Relaxed structures from a DFT study of Ru on Mg's site in MgF2 (P42/mnm)

They can include metastable forms and reference structures, such as a clean host or a free molecule. Learned potentials proposed many of the starting structures, and made any amorphous part.

A periodic cell (F52Mg25Ru, charge -3, net moment 3 μB), relaxed in DD-RSH-CAM with forces of up to 0.16 eV/Å left:
78
Lattice="9.2388 0 -3.0447 0 4.6194 -9.1341 4.6194 9.2388 0" pbc="T T T"
F 8.171 9.91 -10.943
Mg 6.922 6.925 -10.657
Mg 11.537 11.583 -10.645
F 10.085 12.985 -10.624
F 10.136 8.472 -10.527
F 8.247 5.642 -10.4
Mg 9.184 4.632 -9.15
F 8.422 11.313 -9.154
Ru 1.514 4.392 -9.14
Mg 4.371 4.7 -9.12
F 5.939 6.083 -9.099
F 10.655 6.053 -9.117
F 1.266 6.637 -9.13
F 3.274 7.942 -9.132
F 7.737 7.942 -9.103
Mg 4.644 9.282 -9.134
Mg 9.073 9.473 -9.138
F 6.033 10.576 -9.138
F 10.761 10.595 -9.115
F 12.347 12.508 -9.073
F 5.449 3.763 -7.604
F 8.321 5.572 -7.603
Mg 6.897 6.95 -7.616
Mg 11.494 6.973 -7.621
Mg 2.297 7.071 -7.57
F 5.502 8.348 -7.575
F 10.091 8.357 -7.606
F 3.727 10.155 -7.6
F 12.97 10.196 -7.624
Mg 7.05 11.54 -7.63
Mg 11.497 11.577 -7.612
F 3.835 5.83 -7.404
F 8.176 9.943 -7.345
F 5.428 12.626 -7.195
F 7.758 3.291 -6.132
Mg 4.607 4.657 -6.08
Mg 9.202 4.663 -6.123
F 6.068 6 -6.066
F 10.612 6.063 -6.101
F 12.352 7.854 -6.138
Mg 4.619 9.285 -6.076
F 10.567 10.671 -6.129
F 3.267 3.2 -6.014
F 7.849 7.75 -6.04
F 3.167 7.944 -6.027
Mg 9.241 9.17 -6.032
F 6.074 10.553 -5.983
F 12.872 10.227 -4.857
F 10.191 3.808 -4.702
Mg 2.298 2.311 -4.57
Mg 6.935 2.278 -4.601
F 5.508 3.703 -4.583
F 8.339 5.487 -4.592
F 3.707 5.563 -4.555
Mg 11.568 6.934 -4.55
F 5.499 8.308 -4.616
F 10.144 8.319 -4.552
F 0.876 3.74 -4.527
Mg 6.929 6.899 -4.544
F 8.358 10.131 -4.528
F 6.056 1.397 -3.087
F 7.84 3.14 -3.113
F 3.194 3.294 -3.103
Mg 9.279 4.481 -3.094
Mg 4.636 4.631 -3.066
F 6.063 5.915 -3.143
F 7.908 7.795 -3.104
Mg 4.588 9.23 -3.056
F 1.446 1.416 -3.046
F 10.602 5.953 -3.049
F 12.321 7.721 -3.032
Mg 9.273 9.252 -3.023
F 5.442 7.995 -1.947
F 3.882 1.189 -1.694
F 5.51 3.714 -1.553
F 3.711 5.511 -1.559
Mg 2.344 2.394 -1.545
Mg 7.059 6.899 -1.507

A periodic cell (F52Mg25Ru, charge -4, net moment 2 μB), relaxed in DD-RSH-CAM with forces of up to 0.11 eV/Å left:
78
Lattice="9.2388 0 -3.0447 0 4.6194 -9.1341 4.6194 9.2388 0" pbc="T T T"
F 8.248 9.906 -10.957
Mg 6.894 6.927 -10.668
Mg 11.523 11.561 -10.646
F 10.1 12.969 -10.641
F 8.23 5.66 -10.4
F 10.189 8.496 -10.334
Ru 1.772 4.505 -9.163
Mg 9.196 4.626 -9.195
Mg 4.383 4.794 -9.123
F 10.644 6.037 -9.09
F 5.946 6.1 -9.097
F 3.256 7.915 -9.118
F 7.718 7.948 -9.097
Mg 4.62 9.258 -9.124
Mg 9.061 9.489 -9.121
F 6.033 10.527 -9.147
F 10.734 10.642 -9.09
F 8.378 11.342 -9.15
F 12.364 12.501 -9.085
Mg 7.005 11.593 -7.671
F 5.474 3.77 -7.59
F 8.314 5.574 -7.628
Mg 2.243 6.948 -7.633
Mg 6.895 6.949 -7.606
Mg 11.505 6.995 -7.637
F 5.503 8.341 -7.561
F 10.09 8.375 -7.578
F 3.721 10.148 -7.589
F 12.963 10.179 -7.613
Mg 11.508 11.592 -7.609
F 3.913 5.876 -7.313
F 8.158 9.963 -7.343
F 5.417 12.639 -7.264
Mg 9.205 4.681 -6.153
F 7.759 3.296 -6.136
Mg 4.615 4.644 -6.067
F 10.603 6.097 -6.135
F 12.366 7.844 -6.126
Mg 4.609 9.263 -6.064
F 10.56 10.681 -6.132
F 3.258 3.196 -6.019
F 6.112 5.972 -6.044
F 7.85 7.749 -6.037
F 3.176 7.93 -6.021
Mg 9.23 9.18 -6.034
F 6.049 10.56 -5.981
F 12.876 10.242 -4.869
F 10.262 3.846 -4.845
Mg 2.293 2.315 -4.566
Mg 6.93 2.283 -4.608
F 0.86 3.739 -4.573
F 5.494 3.684 -4.582
F 8.362 5.468 -4.601
Mg 11.548 6.894 -4.557
F 5.508 8.286 -4.604
F 10.134 8.295 -4.566
F 3.713 5.555 -4.536
Mg 6.956 6.858 -4.527
F 8.357 10.118 -4.543
F 1.43 1.394 -3.081
F 6.093 1.351 -3.122
F 7.74 3.187 -3.108
F 3.193 3.273 -3.123
Mg 9.387 4.3 -3.051
Mg 4.614 4.603 -3.054
F 6.058 5.889 -3.128
F 7.914 7.782 -3.111
F 10.179 2.447 -3.023
F 10.63 5.877 -3.045
F 12.287 7.704 -3.043
Mg 4.611 9.21 -3.025
Mg 9.284 9.233 -3.034
F 5.459 7.989 -1.907
F 3.973 1.242 -1.784
F 3.703 5.499 -1.554
Mg 2.279 2.263 -1.463
F 5.49 3.699 -1.541
Mg 7.046 6.907 -1.492

A periodic cell (F52Mg25Ru, charge +4, net moment 4 μB), relaxed in DD-RSH-CAM:
78
Lattice="9.2388 0 -3.0447 0 4.6194 -9.1341 4.6194 9.2388 0" pbc="T T T"
F 8.385 5.49 -10.826
Mg 6.758 7.079 -10.716
F 10.126 12.91 -10.693
F 10.2 8.277 -10.648
F 8.428 10.042 -10.606
Mg 11.418 11.446 -10.539
F 5.987 5.96 -9.308
Mg 4.594 4.57 -9.171
F 10.622 6.007 -9.179
F 7.796 7.722 -9.163
F 12.474 12.533 -9.194
Ru 0.005 4.622 -9.134
F 1.302 5.903 -9.133
F 3.181 7.791 -9.145
Mg 9.284 9.1 -9.094
Mg 4.568 9.275 -9.143
F 6.036 10.65 -9.107
F 7.825 12.404 -9.111
F 10.641 10.611 -9.017
Mg 9.239 4.663 -8.908
Mg 6.728 6.771 -7.773
F 5.475 13.007 -7.769
F 3.706 5.543 -7.656
F 5.517 8.307 -7.652
F 13.001 10.202 -7.684
F 5.547 3.767 -7.618
F 8.41 10.011 -7.551
F 3.681 10.177 -7.636
Mg 7.092 11.372 -7.607
Mg 11.611 11.642 -7.609
F 8.286 5.577 -7.524
Mg 2.439 7.017 -7.523
F 10.171 8.294 -7.527
Mg 4.63 9.272 -6.165
F 3.196 3.207 -6.143
Mg 4.571 4.649 -6.118
F 10.618 6.01 -6.134
F 6.034 6.069 -6.097
F 7.916 7.846 -6.081
Mg 9.526 9.427 -6.062
F 6.037 10.648 -6.146
F 7.874 3.251 -6.039
Mg 9.255 4.601 -6.015
F 3.242 7.877 -6.026
F 10.811 10.753 -6.039
F 5.606 8.313 -4.66
Mg 2.31 2.283 -4.611
F 5.488 3.867 -4.555
F 3.7 5.584 -4.59
Mg 2.322 6.934 -4.561
Mg 11.44 6.856 -4.645
F 10.174 8.339 -4.576
F 8.352 10.099 -4.636
Mg 6.831 2.55 -4.54
F 0.889 3.689 -4.514
F 10.179 3.685 -4.531
F 8.331 5.542 -4.525
F 8.405 0.874 -4.405
Mg 6.78 6.74 -4.417
Mg 4.655 9.238 -3.282
F 6.025 1.439 -3.097
F 3.212 3.222 -3.139
F 12.563 7.965 -3.05
Mg 9.189 9.207 -3.055
F 1.398 1.36 -3.015
F 7.846 3.22 -3.028
Mg 9.311 4.598 -3.02
Mg 4.504 4.687 -3.042
F 10.678 6.067 -3.035
F 7.763 7.767 -3.015
F 3.264 7.885 -2.991
F 5.942 6.035 -2.882
Mg 2.422 2.388 -1.628
F 3.662 0.872 -1.541
F 5.404 3.77 -1.539
F 3.635 5.568 -1.496
Mg 7.09 6.756 -1.467
F 5.486 8.379 -1.351

A periodic cell (F52Mg25Ru, charge -3, net moment 1 μB), relaxed in DD-RSH-CAM with forces of up to 0.12 eV/Å left:
78
Lattice="9.2388 0 -3.0447 0 4.6194 -9.1341 4.6194 9.2388 0" pbc="T T T"
F 8.186 9.921 -10.9
Mg 6.901 6.918 -10.639
F 10.141 8.446 -10.564
Mg 11.532 11.591 -10.648
F 10.07 12.965 -10.622
F 8.235 5.648 -10.396
F 6.142 10.351 -9.15
Mg 4.146 4.477 -9.123
Mg 9.175 4.716 -9.1
F 5.949 6.121 -9.095
F 10.62 6.132 -9.076
F 1.344 6.467 -9.135
F 3.252 7.919 -9.14
F 7.771 7.931 -9.091
Mg 4.643 9.217 -9.146
Mg 9.101 9.459 -9.135
F 10.797 10.577 -9.128
F 8.532 11.402 -9.141
F 12.409 12.504 -9.096
Ru 5.855 13.276 -9.135
F 12.954 10.21 -7.656
Mg 7.049 11.517 -7.661
F 5.439 3.755 -7.624
F 8.308 5.584 -7.56
Mg 2.264 7.022 -7.583
Mg 6.881 6.954 -7.615
Mg 11.525 6.999 -7.609
F 5.477 8.321 -7.56
F 10.133 8.386 -7.58
F 3.747 10.175 -7.638
Mg 11.496 11.6 -7.626
F 3.728 5.688 -7.483
F 8.196 9.949 -7.374
F 1.077 3.698 -7.077
F 7.754 3.303 -6.133
Mg 4.613 4.656 -6.093
Mg 9.207 4.668 -6.095
F 6.03 6.022 -6.058
F 10.624 6.081 -6.085
F 3.189 7.921 -6.056
Mg 4.609 9.297 -6.107
F 10.553 10.699 -6.134
F 3.339 3.161 -6.021
F 7.842 7.763 -6.034
Mg 9.236 9.19 -6.028
F 6.042 10.622 -6.045
F 12.839 10.244 -4.877
F 10.172 3.793 -4.665
Mg 6.915 2.297 -4.593
Mg 2.298 2.35 -4.597
F 5.521 3.74 -4.575
F 8.319 5.486 -4.573
F 3.7 5.555 -4.563
F 5.5 8.35 -4.647
F 10.159 8.342 -4.559
F 0.885 3.779 -4.498
Mg 6.915 6.928 -4.529
Mg 11.566 6.94 -4.545
F 8.332 10.121 -4.524
F 6.014 1.406 -3.079
F 1.403 1.495 -3.097
F 7.825 3.151 -3.101
F 3.206 3.273 -3.086
Mg 9.263 4.502 -3.086
Mg 4.627 4.635 -3.061
F 6.024 5.977 -3.098
F 10.596 5.97 -3.05
F 3.19 7.843 -3.071
F 7.969 7.752 -3.103
Mg 4.585 9.313 -3.1
F 12.327 7.742 -3.032
Mg 9.264 9.245 -3.017
F 5.704 8.29 -2.055
F 3.763 1.045 -1.624
F 5.483 3.681 -1.582
Mg 2.308 2.354 -1.543
F 3.723 5.524 -1.543
Mg 7.068 6.881 -1.47

A periodic cell (F52Mg25Ru, charge -1, net moment 1 μB), relaxed in DD-RSH-CAM:
78
Lattice="9.2388 0 -3.0447 0 4.6194 -9.1341 4.6194 9.2388 0" pbc="T T T"
F 8.35 10.126 -10.652
Mg 6.897 6.955 -10.625
F 10.141 8.335 -10.634
Mg 11.526 11.53 -10.641
F 10.135 12.956 -10.632
F 8.186 5.658 -10.266
Ru 0.007 4.621 -9.135
Mg 4.603 4.639 -9.13
Mg 9.233 4.629 -9.098
F 10.675 6.046 -9.106
F 1.557 6.149 -9.138
F 5.924 6.097 -9.085
F 3.266 7.891 -9.135
F 7.77 7.925 -9.088
Mg 9.229 9.234 -9.124
Mg 4.64 9.274 -9.136
F 10.631 10.632 -9.125
F 6.051 10.651 -9.141
F 12.438 12.425 -9.108
F 7.847 12.452 -9.138
F 5.521 3.726 -7.622
F 3.72 5.522 -7.585
Mg 6.926 6.936 -7.61
Mg 2.336 6.955 -7.599
F 10.136 8.336 -7.61
F 5.528 8.361 -7.604
F 3.723 10.147 -7.605
F 12.961 10.142 -7.648
F 8.345 10.155 -7.606
Mg 11.547 11.546 -7.61
Mg 6.944 11.558 -7.604
F 8.335 5.538 -7.55
F 0.985 3.653 -7.371
F 3.271 3.189 -6.065
F 7.8 3.248 -6.107
Mg 4.636 4.616 -6.089
Mg 9.236 4.612 -6.08
F 6.033 6.025 -6.089
F 10.648 6.013 -6.095
F 7.84 7.838 -6.091
F 3.225 7.85 -6.085
Mg 9.237 9.247 -6.091
Mg 4.637 9.252 -6.101
F 6.073 10.615 -6.073
F 10.602 10.674 -6.115
F 12.888 10.21 -4.809
Mg 2.326 2.317 -4.57
Mg 6.929 2.305 -4.576
F 5.528 3.708 -4.574
F 10.151 3.716 -4.575
F 3.737 5.527 -4.57
F 8.345 5.502 -4.576
Mg 2.317 6.932 -4.567
Mg 6.947 6.928 -4.57
Mg 11.537 6.909 -4.581
F 5.538 8.326 -4.63
F 10.153 8.341 -4.596
F 8.352 10.137 -4.558
F 0.913 3.721 -4.532
F 1.436 1.439 -3.072
F 3.243 3.231 -3.055
Mg 4.644 4.629 -3.056
F 6.104 5.938 -3.092
F 3.199 7.817 -3.073
F 7.949 7.766 -3.095
Mg 4.64 9.235 -3.082
F 6.026 1.411 -3.042
F 7.823 3.213 -3.039
Mg 9.234 4.59 -3.045
F 10.607 5.973 -3.045
F 12.316 7.714 -3.042
Mg 9.271 9.224 -3.05
F 5.687 8.205 -1.914
Mg 6.976 6.909 -1.555
F 3.739 0.907 -1.548
Mg 2.347 2.333 -1.54
F 5.524 3.737 -1.528
F 3.732 5.528 -1.546

A periodic cell (F52Mg25Ru, charge -1, net moment 3 μB), relaxed in DD-RSH-CAM:
78
Lattice="9.2388 0 -3.0447 0 4.6194 -9.1341 4.6194 9.2388 0" pbc="T T T"
Mg 6.903 6.945 -10.633
F 10.144 8.336 -10.631
F 8.335 10.119 -10.648
Mg 11.505 11.508 -10.631
F 10.121 12.945 -10.632
F 8.221 5.633 -10.323
Ru 0.007 4.622 -9.135
Mg 4.603 4.641 -9.132
Mg 9.239 4.623 -9.088
F 5.946 6.085 -9.098
F 10.677 6.054 -9.106
F 1.61 6.199 -9.137
F 3.291 7.915 -9.136
F 7.781 7.9 -9.098
Mg 9.228 9.222 -9.126
Mg 4.65 9.287 -9.137
F 10.62 10.622 -9.119
F 6.044 10.667 -9.136
F 12.424 12.43 -9.112
F 7.84 12.462 -9.134
F 12.964 10.15 -7.665
F 5.515 3.73 -7.63
F 3.734 5.533 -7.582
F 8.336 5.542 -7.564
Mg 6.927 6.934 -7.611
Mg 2.36 6.975 -7.589
F 10.137 8.335 -7.606
F 5.54 8.362 -7.608
F 3.726 10.145 -7.597
F 8.338 10.137 -7.616
Mg 6.963 11.546 -7.59
Mg 11.542 11.549 -7.614
F 1.023 3.615 -7.274
F 3.303 3.17 -6.052
F 7.771 3.28 -6.121
Mg 4.64 4.616 -6.09
Mg 9.224 4.61 -6.08
F 6.035 6.028 -6.089
F 10.636 6.007 -6.103
F 7.839 7.835 -6.091
F 3.238 7.856 -6.077
Mg 9.233 9.247 -6.09
Mg 4.649 9.254 -6.101
F 6.103 10.584 -6.059
F 10.57 10.693 -6.128
F 12.85 10.249 -4.906
Mg 2.331 2.315 -4.566
Mg 6.91 2.317 -4.59
F 5.536 3.726 -4.564
F 10.148 3.718 -4.583
F 3.737 5.529 -4.574
F 8.334 5.502 -4.572
Mg 2.317 6.932 -4.568
Mg 6.947 6.929 -4.569
Mg 11.514 6.888 -4.592
F 5.537 8.321 -4.616
F 10.139 8.33 -4.598
F 8.358 10.134 -4.551
F 0.909 3.714 -4.515
F 1.45 1.433 -3.068
F 3.253 3.241 -3.061
Mg 4.646 4.641 -3.054
F 6.092 5.963 -3.082
F 3.197 7.809 -3.074
F 7.928 7.778 -3.082
Mg 4.634 9.241 -3.093
F 6.033 1.402 -3.046
F 7.83 3.197 -3.044
Mg 9.224 4.576 -3.043
F 10.582 5.949 -3.045
F 12.263 7.664 -3.043
Mg 9.27 9.222 -3.049
F 5.652 8.23 -1.857
F 3.752 0.919 -1.549
Mg 2.368 2.356 -1.549
F 5.539 3.744 -1.532
F 3.73 5.527 -1.549
Mg 6.97 6.919 -1.547

A periodic cell (F52Mg25Ru, charge -3, net moment 1 μB), relaxed in DD-RSH-CAM with forces of up to 0.12 eV/Å left:
78
Lattice="9.2388 0 -3.0447 0 4.6194 -9.1341 4.6194 9.2388 0" pbc="T T T"
Ru 9.176 4.803 -11.929
Mg 7.45 6.513 -10.829
F 10.221 8.331 -10.665
F 8.387 10.111 -10.688
F 10.101 12.887 -10.679
Mg 11.562 11.563 -10.641
F 6.408 5.708 -9.418
Mg 9.268 4.665 -9.26
F 3.132 8.115 -9.251
F 1.68 6.144 -9.17
F 7.851 7.791 -9.179
Mg 9.262 9.149 -9.175
Mg 4.681 9.286 -9.161
F 6.096 10.68 -9.172
F 7.93 12.412 -9.186
Mg 4.63 4.774 -9.094
F 10.644 10.606 -9.14
F 12.435 12.389 -9.087
F 10.712 6.107 -9.038
F 4.659 6.535 -8.197
Mg 6.701 6.841 -7.807
F 8.379 10.079 -7.666
F 12.988 10.127 -7.673
F 5.535 3.759 -7.631
F 8.328 5.543 -7.614
Mg 2.547 6.827 -7.624
F 10.199 8.348 -7.604
F 5.708 8.575 -7.618
F 3.75 10.162 -7.601
Mg 7.071 11.517 -7.61
Mg 11.547 11.534 -7.624
F 3.285 4.988 -7.368
F 5.696 12.639 -7.17
F 7.769 3.299 -6.156
Mg 9.228 4.645 -6.156
F 10.558 10.688 -6.155
Mg 4.606 4.551 -6.072
F 6.031 5.985 -6.078
F 10.674 6.035 -6.094
F 3.329 7.822 -6.092
F 7.84 7.808 -6.13
Mg 9.219 9.211 -6.106
Mg 4.696 9.268 -6.112
F 3.431 2.969 -5.981
F 6.171 10.509 -5.994
F 12.858 10.276 -4.992
F 10.141 3.723 -4.655
Mg 2.334 2.295 -4.564
Mg 6.934 2.326 -4.616
F 5.561 3.73 -4.572
F 8.389 5.535 -4.605
Mg 2.369 6.938 -4.562
Mg 6.978 6.918 -4.623
Mg 11.577 6.926 -4.58
F 5.555 8.302 -4.595
F 10.167 8.315 -4.619
F 0.948 3.717 -4.52
F 3.765 5.51 -4.539
F 8.358 10.065 -4.538
F 6.012 1.414 -3.156
F 7.837 3.293 -3.152
F 1.48 1.419 -3.057
F 3.269 3.237 -3.081
Mg 9.298 4.573 -3.074
F 6.121 5.989 -3.101
F 10.643 5.982 -3.076
F 3.242 7.822 -3.076
F 7.922 7.79 -3.109
Mg 4.683 9.23 -3.062
Mg 4.71 4.613 -3.027
F 12.351 7.739 -3.047
Mg 9.307 9.222 -3.046
F 5.646 8.264 -1.752
F 3.777 0.939 -1.574
Mg 2.384 2.388 -1.555
F 3.777 5.601 -1.586
Mg 6.997 6.938 -1.556
F 5.51 3.767 -1.516

A periodic cell (F52Mg25Ru, charge -3, net moment 3 μB), relaxed in DD-RSH-CAM with forces of up to 0.14 eV/Å left:
78
Lattice="9.2388 0 -3.0447 0 4.6194 -9.1341 4.6194 9.2388 0" pbc="T T T"
Ru 9.069 4.953 -11.874
Mg 7.31 6.668 -10.755
F 10.217 8.328 -10.668
F 8.381 10.111 -10.681
Mg 11.578 11.559 -10.66
F 10.123 12.881 -10.69
F 6.338 5.752 -9.369
F 3.147 8.152 -9.281
Mg 9.242 4.694 -9.225
F 1.89 6.056 -9.216
Mg 9.266 9.157 -9.172
Mg 4.681 9.309 -9.164
F 6.093 10.69 -9.171
F 7.931 12.426 -9.195
Mg 4.597 4.78 -9.09
F 7.815 7.838 -9.128
F 10.651 10.606 -9.145
F 12.44 12.38 -9.084
F 10.722 6.098 -9.022
F 4.595 6.543 -8.156
Mg 6.683 6.849 -7.763
F 8.374 10.104 -7.665
F 12.986 10.122 -7.654
F 5.535 3.753 -7.634
F 8.316 5.537 -7.592
Mg 2.576 6.8 -7.625
F 10.197 8.348 -7.604
F 5.692 8.57 -7.616
F 3.747 10.145 -7.582
Mg 11.543 11.532 -7.63
Mg 7.054 11.556 -7.608
F 3.283 4.951 -7.328
F 5.668 12.707 -7.238
F 7.78 3.277 -6.153
F 10.571 10.68 -6.153
Mg 4.614 4.536 -6.067
Mg 9.229 4.63 -6.149
F 6.026 5.983 -6.064
F 10.676 6.015 -6.108
F 3.324 7.819 -6.085
F 7.838 7.812 -6.125
Mg 9.216 9.214 -6.115
Mg 4.688 9.267 -6.104
F 3.428 2.955 -5.975
F 6.137 10.547 -6.016
F 12.869 10.256 -4.952
F 10.14 3.693 -4.653
Mg 2.33 2.282 -4.569
Mg 6.939 2.321 -4.62
F 5.568 3.722 -4.583
F 8.389 5.529 -4.613
Mg 2.376 6.937 -4.562
Mg 6.984 6.918 -4.619
Mg 11.573 6.878 -4.598
F 5.564 8.31 -4.596
F 10.182 8.304 -4.635
F 0.943 3.714 -4.531
F 3.778 5.505 -4.54
F 8.35 10.047 -4.548
F 6 1.429 -3.172
F 7.8 3.333 -3.159
F 1.484 1.421 -3.059
F 3.283 3.232 -3.105
Mg 9.295 4.564 -3.072
F 6.132 5.982 -3.102
F 10.618 5.964 -3.089
F 12.413 7.584 -3.099
F 3.241 7.814 -3.078
F 7.935 7.781 -3.111
Mg 4.686 9.224 -3.057
Mg 9.329 9.204 -3.064
Mg 4.732 4.598 -3.039
F 5.655 8.266 -1.759
F 3.837 0.944 -1.62
Mg 2.433 2.395 -1.569
F 3.797 5.567 -1.629
Mg 7 6.942 -1.559
F 5.542 3.748 -1.512

A periodic cell (F52Mg25Ru, charge +4, net moment 4 μB), relaxed in HSE06 with forces of up to 0.16 eV/Å left:
78
Lattice="9.2388 0 -3.0447 0 4.6194 -9.1341 4.6194 9.2388 0" pbc="T T T"
F 8.369 5.507 -10.796
Mg 6.772 7.062 -10.703
F 10.199 8.265 -10.659
F 10.137 12.908 -10.69
F 8.411 10.054 -10.611
Mg 11.413 11.442 -10.535
F 6.019 5.956 -9.269
Mg 4.615 4.576 -9.157
F 10.62 6 -9.19
F 7.83 7.729 -9.168
F 12.467 12.541 -9.197
Ru 0.007 4.626 -9.133
F 1.321 5.919 -9.134
F 3.201 7.807 -9.142
Mg 9.278 9.1 -9.108
Mg 4.576 9.278 -9.148
F 6.012 10.671 -9.118
F 7.821 12.43 -9.119
F 10.622 10.591 -9.011
Mg 9.228 4.669 -8.921
F 3.702 5.542 -7.659
Mg 6.766 6.829 -7.731
F 12.993 10.214 -7.675
F 5.489 12.993 -7.738
F 5.554 3.745 -7.61
F 5.53 8.336 -7.65
F 8.368 9.997 -7.564
F 3.678 10.197 -7.646
Mg 7.077 11.399 -7.613
Mg 11.597 11.622 -7.602
F 8.298 5.603 -7.496
Mg 2.446 7.016 -7.526
F 10.149 8.255 -7.539
Mg 4.622 9.29 -6.164
F 6.003 10.683 -6.151
F 3.196 3.218 -6.137
Mg 4.582 4.643 -6.117
F 10.631 5.987 -6.137
F 6.02 6.061 -6.099
F 7.923 7.85 -6.068
Mg 9.464 9.354 -6.068
F 7.881 3.225 -6.037
Mg 9.262 4.59 -6.013
F 3.245 7.893 -6.02
F 10.776 10.695 -6.04
F 5.627 8.341 -4.678
Mg 2.291 2.291 -4.606
F 5.504 3.846 -4.558
F 3.705 5.583 -4.6
Mg 2.329 6.923 -4.563
Mg 11.445 6.853 -4.639
F 10.174 8.327 -4.552
F 8.297 10.068 -4.641
Mg 6.83 2.505 -4.546
F 0.884 3.683 -4.52
F 10.184 3.67 -4.524
F 8.344 5.551 -4.53
Mg 6.822 6.786 -4.461
F 8.384 0.884 -4.435
Mg 4.652 9.236 -3.268
F 6.022 1.408 -3.088
F 3.232 3.222 -3.147
Mg 4.525 4.693 -3.053
F 1.394 1.357 -3.002
F 7.862 3.199 -3.032
Mg 9.302 4.594 -3.019
F 10.665 6.054 -3.034
F 7.775 7.807 -3.018
F 3.262 7.889 -2.986
F 12.546 7.95 -3.043
Mg 9.193 9.214 -3.042
F 5.939 6.066 -2.918
Mg 2.431 2.393 -1.622
F 3.663 0.879 -1.523
F 5.428 3.771 -1.545
F 3.648 5.576 -1.5
Mg 7.076 6.78 -1.487
F 5.5 8.366 -1.383

A periodic cell (F52Mg25Ru, charge -3, net moment 3 μB), relaxed in HSE06:
78
Lattice="9.2388 0 -3.0447 0 4.6194 -9.1341 4.6194 9.2388 0" pbc="T T T"
F 8.193 9.944 -10.907
Mg 6.92 6.909 -10.656
Mg 11.557 11.606 -10.658
F 10.09 12.974 -10.625
F 8.266 5.625 -10.469
F 10.15 8.469 -10.507
Mg 9.187 4.634 -9.178
Ru 1.51 4.413 -9.138
Mg 4.307 4.635 -9.122
F 5.936 6.044 -9.105
F 10.65 6.023 -9.123
F 1.15 6.649 -9.13
F 3.249 7.926 -9.129
F 7.753 7.935 -9.113
Mg 4.642 9.271 -9.131
Mg 9.087 9.486 -9.132
F 6.066 10.556 -9.139
F 10.781 10.58 -9.12
F 8.477 11.458 -9.132
F 12.349 12.527 -9.07
F 5.45 3.749 -7.603
F 8.328 5.583 -7.621
Mg 6.89 6.937 -7.628
Mg 2.279 7.031 -7.591
Mg 11.495 6.971 -7.628
F 5.5 8.331 -7.573
F 10.085 8.357 -7.633
F 3.732 10.171 -7.607
F 12.973 10.215 -7.607
Mg 7.034 11.558 -7.641
Mg 11.497 11.582 -7.609
F 3.838 5.811 -7.418
F 8.162 9.952 -7.376
F 5.386 12.597 -7.256
F 7.768 3.302 -6.123
Mg 4.614 4.653 -6.074
Mg 9.209 4.674 -6.129
F 6.075 5.982 -6.062
F 10.615 6.071 -6.1
F 12.351 7.882 -6.147
Mg 4.609 9.283 -6.072
F 10.564 10.661 -6.127
F 3.256 3.216 -6.032
F 7.854 7.754 -6.047
F 3.17 7.936 -6.04
Mg 9.24 9.171 -6.043
F 6.072 10.55 -5.996
F 12.887 10.218 -4.796
F 10.213 3.812 -4.717
Mg 2.295 2.309 -4.569
Mg 6.943 2.281 -4.595
F 5.507 3.685 -4.579
F 8.348 5.501 -4.577
F 5.503 8.297 -4.6
F 10.149 8.314 -4.557
F 0.883 3.728 -4.547
F 3.704 5.571 -4.549
Mg 6.932 6.899 -4.538
Mg 11.593 6.956 -4.543
F 8.349 10.14 -4.539
F 6.052 1.391 -3.091
F 7.824 3.175 -3.1
F 3.191 3.286 -3.095
Mg 9.304 4.472 -3.082
Mg 4.633 4.621 -3.057
F 6.067 5.908 -3.126
F 7.898 7.82 -3.09
F 1.435 1.388 -3.047
F 10.619 5.968 -3.044
F 12.367 7.785 -3.035
Mg 4.592 9.233 -3.031
Mg 9.281 9.249 -3.029
F 5.398 7.964 -1.887
F 3.884 1.174 -1.686
F 3.713 5.52 -1.551
Mg 2.323 2.353 -1.525
F 5.507 3.695 -1.541
Mg 7.057 6.922 -1.491
